DFT results

Compound, Space group, System, Theory, Cell volume per atom [Å³ per atom], experimental value
trigonal CoNiCu, "P3m1, no. 156", at 12 GPa, rSCAN, 10.4, -
double perovskite Cs2NaYBr6, -, +0.8% biaxial strain in the (001) plane, PET-OMat-S (machine-learned potential), 38.5, unstrained Cs2NaYBr6 (Fm-3m): volume 36.12 Å³/atom (diffraction)
monoclinic Ti2V2Si2C, "Cm, no. 8", at 3 GPa, PET-OMAD-S (machine-learned potential), 12.7, -
monoclinic Sr2AgCd, "P2_1/m, no. 11", -, PET-OMat-S (machine-learned potential), 34.2, -
monoclinic B5N3As2, "Cm, no. 8", +1% biaxial strain in the (001) plane, PBEsol, 8.7, -
rhombohedral Mg2SnHg2S5, "R3m, no. 160", at 12 GPa, BEEF-vdW, 18.5, -
hexagonal ordered Sn0.5Si0.5O2, "P6_3, no. 173", -, HSE06, 19.5, -
MnNi7, P-6m2, -, LDA, 10.2, -